DFT results

Task: estimate the HSE result for the Pd_Zr defect in cubic BaZrO3 (1 of 8 replaced).
Answer: calculated maximum gap around the Fermi energy 2.793 eV and calculated energy of the lowest unoccupied state relative to the highest occupied state 2.793 eV
Experimentally, undoped BaZrO3 (Pm-3m) has a band gap of 5.02 eV (powder, diffuse reflectance).